Simulation summary

MgBeF4 [I41/a]
functional: r2SCAN meta-GGA
ΔHf: -3.59 eV atom⁻¹

Bi2Ti5O4 [I4/mmm]
functional: r2SCAN meta-GGA
ΔHf: -1.96 eV atom⁻¹

Sn3VMo3SbO16 [Pm]
functional: r2SCAN meta-GGA
ΔHf: -1.93 eV atom⁻¹

pyrite-type osmium disulfide
functional: r2SCAN meta-GGA
ΔHf: -0.50 eV atom⁻¹
lab value: formation enthalpy -146.9 kJ/mol (298 K)

Rb2Hg2PdI8 [C2/m]
functional: r2SCAN+rVV10
ΔHf: -0.75 eV atom⁻¹

Ba12Ga3AlTe2O24 [Pm]
functional: r2SCAN+rVV10
ΔHf: -2.67 eV atom⁻¹

La2Gd4O9 [C2/m]
functional: HSE06 hybrid DFT
ΔHf: -3.52 eV atom⁻¹

Mg5TeSe4 [I4/m]
functional: r2SCAN+rVV10
ΔHf: -1.35 eV atom⁻¹

MgNiInRhO6 [R3]
functional: r2SCAN meta-GGA
ΔHf: -1.51 eV atom⁻¹

Cu28Be3Ge5 [P31m]
functional: DFT-LDA
ΔHf: 0.00 eV atom⁻¹

RbCuSe [P63/mmc]
functional: HSE06 hybrid DFT
ΔHf: -0.81 eV atom⁻¹

Cu2SiS3 [Cmc21]
functional: r2SCAN meta-GGA
ΔHf: -0.55 eV atom⁻¹